Computed values

When Y4Sb2Se3 (P-43m) is calculated with HSE, the theoretical E_gap is 0.54 eV. We ran r²SCAN on In2Ga3Al3N8 (Pm) (-2% biaxial strain in the (001) plane) and found that its a-axis length is 5.493 Å, its cell length b is 3.173 Å, its unit-cell edge length c is 10.72 Å, its crystal density is 5.617 g/cm3, its ⟨dNN⟩ is 1.919 Å and its minimum first-shell coordination distance d_min of Al is 1.862 Å. We ran PBE+D3(BJ) on trigonal TaMoSe₃Te (P3m1, no. 156) and found that its D(E) averaged from about 0.4 eV below to about 0.4 eV above EF is 0.404 states/eV per atom, its spin polarization ratio near the Fermi energy is -3.02 % and its highest spin magnetic moment among all atomic sites is 0.255 μB. We ran GGA-PBEsol on tetragonal ordered Mg₀.₂Cd₀.₈Ag (P4/mmm, no. 123) and found that its D(E) averaged from about 0.2 eV below to about 0.2 eV above EF is 0.248 states/eV per atom. When trigonal EuGeN₂ (P3m1, no. 156) ((0001) plane strained biaxially by -1%) is calculated with GGA-PBEsol, the mean atomic volume is 15.2 Å^3/atom. When orthorhombic ordered Ta₀.₇₅Nb₀.₂₅C (Pmm2, no. 25) is calculated with PET-OMat-S (machine-learned potential), the Hill-averaged shear modulus GH is 114.0 GPa and the E_VRH is 300.1 GPa. When orthorhombic ordered Hf₀.₇₅Zr₀.₂₅O₂ (Amm2, no. 38) (uniaxial strain ∥ [100]: +1.6%, transverse dimensions constant) is calculated with GGA-PBEsol, the energy relative to the unstrained structure is 3.135 meV atom⁻¹ and the uniaxial stress (tension positive) is 5.985 GPa. We ran GGA-PBE on KLaRu2S6 (P4/mmm) and found that its D(E) averaged from about 0.2 eV below to about 0.2 eV above EF is 0.803 states/eV per atom. We ran LDA on Sr2HfSnO6 (Fm-3m) and found that its theoretical E_gap is 3.87 eV. We ran revPBE on cubic BaTaO₃ (Pm-3m, no. 221) and found that its bulk elastic modulus is 166 GPa. We ran PET-OMAD-S+D3(BJ) (machine-learned potential) on HfPtSe4 (P2/m) (-1% biaxial strain in the (100) plane) and found that its mean atomic volume is 20.5 Å^3/atom. When an atomically thin sheet of Ge₂SbAlS₅ (both in-plane lattice constants changed by -1.6%) is calculated with GGA-PBEsol, the energy relative to the unstrained structure is 4.823 meV atom⁻¹ and the average in-plane stress σ2D (+ tensile, − compressive) is -3.470 N/m. We ran GGA-PBE on Ge4SSe7 (C2) (+1% biaxial strain in the (010) plane) and found that its mean atomic volume is 29.6 Å^3/atom. We ran LDA on orthorhombic ordered Ba₀.₅Ca₀.₅RuO₃ (Imm2, no. 44) and found that its E_f is -2.11 eV atom⁻¹. We ran GGA-PBEsol on trigonal ordered Cs₀.₅Rb₀.₅Cl (P-3m1, no. 164) ((0001) plane strained biaxially by +3%) and found that its a-axis length is 4.762 Å, its unit-cell edge length c is 8.018 Å, its crystal density is 3.050 g/cm3, its ⟨dNN⟩ is 3.373 Å, its minimum first-shell coordination distance d_min of Rb is 3.342 Å and its longest Rb bond length in the first coordination shell is 3.342 Å. When orthorhombic NaSrVO₄ (Pnma, no. 62) is calculated with PBE+U, the mean atomic volume is 15.5 Å^3/atom. When Sn4S7Se (Cm) (+2% uniaxial strain along [001]) is calculated with PBE+D3(BJ) (remark: doubtful), the hole conductivity effective mass (directional harmonic mean) is 0.773 m₀. We ran SCAN on cubic ordered Si₀.₅Sn₀.₅ (F-43m, no. 216) (remark: doubtful: it includes the strain energy of another functional's geometry) and found that its relative energy vs. the R-3m polymorph is -74.26 meV atom⁻¹. We ran GGA-PBE on cubic K₆CdCl₈ (Fm-3m, no. 225) and found that its electron effective mass is 0.59 m₀. We ran GGA-PBE on cubic ordered In₀.₇₅Ga₀.₂₅P (I-43m, no. 217) and found that its mean atomic volume is 20.7 Å^3/atom. When TaTi2Si6 (C222) is calculated with MACE-MPA-0 (machine-learned potential) (remark: without LO-TO splitting), the highest phonon wavenumber at q = 0 (without LO–TO splitting) is 397 cm-1. When KMnSiO4 (P1) is calculated with PBE+U, the a-axis length is 5.119 Å, the cell length b is 5.333 Å and the unit-cell edge length c is 8.739 Å. We ran LDA on rock salt lead(II) selenide and found that its mean atomic volume is 27.0 Å^3/atom. Experiment gives PbSe (Fm-3m) a volume of 28.45 Å³/atom (120 K, diffraction). When tetragonal Ca₂TiSnO₆ (P4/mmm, no. 123) is calculated with GGA-PBE, the hole conductivity effective mass (directional harmonic mean) is 1.387 m₀. We ran GGA-PBE on tetragonal La₃RuAl₂O₉ (P4/mmm, no. 123) and found that its magnetic moment is 0.05 Bohr magnetons per atom. We ran GGA-PBEsol on KAlMo2O8 (P-3m1) (at 1.5 GPa) and found that its a-axis length is 5.530 Å, its unit-cell edge length c is 6.832 Å, its crystal density is 3.542 g/cm3 and its ⟨dNN⟩ is 1.849 Å. In experiments on KAlMo2O8 (P-3m1) at ambient pressure, a = 5.545, c = 7.07 Å and the density is 3.42 g/cm³ (directly measured density). When Y2ScInN4 (Cm) (-0.75% uniaxial strain along [100]) is calculated with LDA, the hole conductivity effective mass (directional harmonic mean) is 0.604 m₀. We ran r²SCAN on orthorhombic YGaTe₂H₂ (Pmm2, no. 25) (remark: doubtful: it includes the strain energy of another functional's geometry) and found that its E_f is -0.43 eV atom⁻¹. When orthorhombic ordered TiSi₀.₅Ge₀.₅ (Pmmm, no. 47) is calculated with LDA (remark: without LO-TO splitting), the highest phonon wavenumber at q = 0 (without LO–TO splitting) is 376 cm-1. We ran SevenNet-l3i5 (machine-learned potential) on HfGe2SiO8 (P2/m) (remark: without LO-TO splitting) and found that its highest phonon wavenumber at q = 0 (without LO–TO splitting) is 841 cm-1. When Sn6O (P-31m) is calculated with GGA-PBEsol, the a-axis length is 5.981 Å, the unit-cell edge length c is 5.310 Å, the crystal density is 7.352 g/cm3, the ⟨dNN⟩ is 2.461 Å, the minimum first-shell coordination distance d_min of O is 2.461 Å and the longest O bond length in the first coordination shell is 2.461 Å. When cubic PbLaFeTiO₆ (F-43m, no. 216) is calculated with MACE-MPA-0 (machine-learned potential), the mean atomic volume is 12.5 Å^3/atom.